Simulation summary

According to r2SCAN, gold has a volume of 17.6 Å³/atom. Measurements on it find a volume of 16.96 Å³/atom (diffraction). At the HSE06@PBE level, a two-dimensional crystal of AsSbSTe₂ (remark: doubtful: the k-points may have missed a band edge, or a crossing of bands) shows a computed band gap of 1.42 eV. At the BLYP level, SnAuNi₂ (Fm3̄m, cubic) shows a volume of 16.0 Å³/atom. At the PBE+D3(BJ) level, CdCl2-type nickel(II) chloride (at 1.5 GPa) shows a change in volume of -4.750 %.